GGA-PBE gives HfTiC2 in P4/mmm a volume of 11 Å³ per atom.
SevenNet-0 (machine-learned potential) gives Pd2LiBi in Fm-3m a volume of 18 Å³ per atom.
GGA-PBEsol predicts that RuNiCuAl in P4mm (+2% strain applied along the [001] axis) has a volume of 12 Å³ per atom.
SevenNet-0 (machine-learned potential) predicts that TaNbO5 in Pmn2_1 (biaxially strained by -3% in the (001) plane) has a volume of 14 Å³ per atom.
LDA predicts that Zn3S2Se in I-4m2 has a volume of 20 Å³ per atom.
GGA-PBE predicts that Nb2MoRu9 in P4/mmm (biaxially strained by -4.5% in the (110) plane) has a volume of 14 Å³ per atom.
PET-OMat-S (machine-learned potential) predicts that HfZrNbN3 in P3m1 (+1.6% biaxial strain in the (0001) plane) has a volume of 12 Å³ per atom.
GGA-PBE predicts that FeSi in F-43m has a volume of 18 Å³ per atom.
Experimentally, CsSnI3 (Pnma) has a volume of 43.59 Å³/atom (300 K, diffraction). AM05 gives cubic CsSnI3 a volume of 48 Å³ per atom.
LDA predicts that Si3As4 in I-43d has a volume of 20 Å³ per atom.
GGA-PBEsol gives InAlO3 in R32 a volume of 11 Å³ per atom.
As measured, ZnTe (P63mc) has a volume of 27.59 Å³/atom (diffraction). LDA gives hexagonal ZnTe in P6_3mc a volume of 27 Å³ per atom.
LDA gives Mn2NiGaN in P4/mmm a volume of 10 Å³ per atom.
PBE+D4 gives Tl2Ga2SeTe3 in Fmm2 (under 4.5 GPa) a volume of 26 Å³ per atom.
MACE-MPA-0 (machine-learned potential) predicts that Sr3SnSe in P3m1 has a volume of 40 Å³ per atom.
As measured, Ni (Fm-3m) has a volume of 10.94 Å³/atom (293 K, diffraction). PET-OMat-S (machine-learned potential) predicts that Ni in I4/mmm has a volume of 11 Å³ per atom.
PET-OMat-S (machine-learned potential) predicts that CsNaF2 in P4/mmm has a volume of 23 Å³ per atom.
GGA-PBEsol gives In2NP in P3m1 (biaxially strained by -0.8% in the (10-10) plane) a volume of 20 Å³ per atom.
As measured, Cs2Cu2TiSe4 (P42/mcm) at ambient pressure has a volume of 27.08 Å³/atom (153 K, diffraction). CHGNet 0.3.0 (machine-learned potential) predicts that Cs2Cu2TiSe4 in P4_2/mcm (under 1 GPa) has a volume of 27 Å³ per atom.
Experiment gives unstrained RbAu (Pm-3m) a volume of 34.64 Å³/atom (diffraction). r²SCAN gives RbAu in Pm-3m (-3% biaxial strain in the (001) plane) a volume of 33 Å³ per atom.
PBE+D3(BJ) predicts that Al2NP in P-6m2 has a volume of 16 Å³ per atom.
PET-OMAD-S (machine-learned potential) predicts that Pb2Cd2SnSe5 in R3m has a volume of 25 Å³ per atom.
SevenNet-0 (machine-learned potential) gives BaCaHf2O6 in Pmm2 a volume of 14 Å³ per atom.
PBE+D3(BJ) gives TaNbS3Se in P3m1 a volume of 19 Å³ per atom.